First-principles data

| crystal | space group | system | measured | theory | result |
|---|---|---|---|---|---|
| cubic perovskite SrFeO3 | Pm-3m | double counting: fixed, kelvin: 600 | SrFeO3 (Pm-3m): band gap = 0.0 eV (film, ellipsometry) | r2SCAN+DMFT at 600 K with a fixed double counting, paramagnetic | gap in the paramagnetic DMFT spectral function 0.0 eV; max. long-lived local moment m$_{z}$ (DMFT, PM phase) 2.20 μB; largest DMFT instantaneous on-site magnetic moment (z component) 2.58 μB |
| KFeAs$_{2}$O$_{7}$ | No. 2 | - | - | HSE06 hybrid DFT | calculated E$_{g}$ 4.19 eV |
| La3RhBi | Pnma | (103) surface | - | r2SCAN+rVV10 | electron work function 2.72 eV |
| Er$_{3}$NiCu$_{2}$Al$_{3}$ | No. 189 | - | - | r2SCAN meta-GGA | density ρ 7.82 g/cc; energy above the lowest-energy combination of other phases 0 meV atom⁻¹; D(E$_{F}$) 0.66 per eV per atom |
| Sc$_{2}$TeI$_{2}$ | No. 166 | (0001) facet | - | r2SCAN+D4 | electron work function 3.64 eV |
| TaW | No. 65 | (110) facet | - | r2SCAN meta-GGA | electron work function 4.44 eV |
| ScNbNi$_{6}$ | No. 194 | - | - | MS2 | density ρ 8.47 g/cc; D(E$_{F}$) 0.24 per eV per atom |
| lisitsynite (KSi$_{2}$BO$_{6}$) | - | - | - | r2SCAN meta-GGA | density ρ 2.74 g/cc; energy above the lowest-energy combination of other phases -36 meV atom⁻¹; atomization energy per atom 6.19 eV/atom |